First-principles data

K₂TaNbO₆ (P4/mmm); HSE06@PBE; calculated minimum vertical band gap 3.741 eV
Fe₂S₃ (R-3c), -3% uniaxial deformation along [0001]; r2SCAN meta-GGA (remark: doubtful); near-Fermi-level density of states (DOS, window half-width ≈ 0.2 eV) 0.183 states/eV per atom
HfZrTi2Se8 (P422); MACE-MPA-0 (machine-learned potential); wavenumber of the lowest-lying optical phonon at the Brillouin zone centre (negative if imaginary) -47.93 1/cm
Ge₂SnN₄ (Cc); DFT (PBEsol) (remark: doubtful); ΔEf 0.05 eV per atom
Sc₂Zn₂CP₂ (P-6m2); DFT (PBE); a-axis lattice constant 3.809 Å; unit cell dimension c 9.565 Å; ρ 4.070 g/cm3; mean nearest-neighbour distance 2.262 Å; smallest first-neighbour distance of scandium 2.199 Å; largest Sc–ligand distance in the first coordination shell 2.802 Å
HfPtS₄ (P2/m); PBE+D3(BJ); average volume per atom 19.8 A^3/atom
PtSSe, 2D sheet, strained +1.6% along both in-plane axes; DFT (PBEsol); calculated band gap 1.39 eV
B2 AuMg (Pm-3m), +3.6% uniaxial strain along [001]; DFT (PBE); average volume per atom 18.1 A^3/atom [expt.: unstrained AuMg (Pm-3m): volume 17.31 Å³/atom (diffraction)]
GaSbSe₂Te, 2D sheet, strained +4.5% along both in-plane axes; rSCAN; energy relative to the unstrained structure 31.61 meV per atom; average in-plane stress (tensile positive) 3.722 N/m
MgZn₄O₅ (I-4m2), uniaxial strain ∥ [001]: -2.25%, transverse dimensions constant; r2SCAN meta-GGA; mean nearest-neighbour distance 1.957 Å; smallest first-neighbour distance of oxygen 1.944 Å; largest O–ligand distance in the first coordination shell 1.965 Å
SnGeSb₄Se₈ (Cm), +0.5% uniaxial deformation along [100]; DFT (PBE); a-axis lattice constant 13.07 Å; b lattice parameter 5.782 Å; unit cell dimension c 11.82 Å; ρ 5.304 g/cm3; mean nearest-neighbour distance 2.665 Å; smallest first-neighbour distance of antimony 2.629 Å
AuCu₂Sn₃ (Cm), biaxial ε∥ = +0.75%, (001) plane; r2SCAN+D3(BJ); near-Fermi-level density of states (DOS, window half-width ≈ 0.4 eV) 0.339 states/eV per atom; energy relative to the unstrained structure 0.855 meV per atom; average in-plane stress (σxx + σyy)/2 (tensile > 0) 1.006 GPa
cubic CsGeI3 (Pm-3m); revPBE; calculated band gap 0.30 eV [expt.: CsGeI3 (R3m): band gap 1.53 eV]
LiSbSe₂ (Cm), biaxial ε∥ = +3%, (001) plane; DFT (PBE) (remark: doubtful: the gap is so narrow that the bands may be crossed or inverted); calculated band gap 0.10 eV
AgGaSeS (I2₁2₁2₁), same cell size and shape as AgInSeS; PBE0; calculated band gap 1.96 eV [expt.: AgGaSeS (alloy, I-42d): band gap 2.33 eV (nanostructure, UV-vis absorption edge extrapolation)]
TiN (Fm-3m), on the lattice of ZrN; DFT (PBEsol); elastic constant C44 127.8 GPa; Poisson's ratio (Voigt–Reuss–Hill average) 0.128; vL (polycrystal) 6.847 km s⁻¹; transverse wave speed cT in a polycrystalline solid 4.473 km s⁻¹; Debye temperature from elastic constants 641.0 K [expt.: unstrained TiN (B1, Fm-3m): Debye temperature 636 K (calorimetric, computed per mole of metal atoms, not per mole of all atoms, low-temperature specific heat); unstrained TiN (cubic, Fm-3m): Poisson's ratio 0.19]
CaTi₃O₆ (P4/mmm); MACE-MPA-0 (machine-learned potential); ΔEf -2.80 eV per atom
TiTaRuCu (P4mm); DFT-LDA; ΔEf -0.24 eV per atom
W₄Mo₃ (C2/m), +0.75% uniaxial deformation along [001]; DFT (PBEsol); largest W–ligand distance in the first coordination shell 2.741 Å; mean transverse strain ε_trans -0.232 %
SiO₂ (Imma); DFT (PBE); largest O–ligand distance in the first coordination shell 1.626 Å
CrMoO6, sheet, -1% biaxial strain in its plane; HSE06 hybrid DFT (remark: doubtful); ionisation energy 9.71 eV
In₄Ga₃P₆As (Cm); PET-OMat-S (machine-learned potential); Hill-averaged shear modulus GH 36.06 GPa; VRH Young's modulus 90.73 GPa; Poisson's ratio (Voigt–Reuss–Hill average) 0.258; Vickers hardness predicted by an empirical model 5.445 GPa; vL (polycrystal) 4.944 km s⁻¹; transverse wave speed cT in a polycrystalline solid 2.823 km s⁻¹
HfZrNi₂Si₄ (Pm), biaxial ε∥ = +1.5%, (001) plane; DFT (PBEsol); a-axis lattice constant 5.226 Å; b lattice parameter 3.901 Å; unit cell dimension c 5.533 Å; ρ 7.352 g/cm3; mean nearest-neighbour distance 2.454 Å; smallest first-neighbour distance of silicon 2.350 Å
Sr₂TiZrSe₆ (P4/mmm); DFT (PBE); near-Fermi-level density of states (DOS, window half-width ≈ 0.2 eV) 0.258 states/eV per atom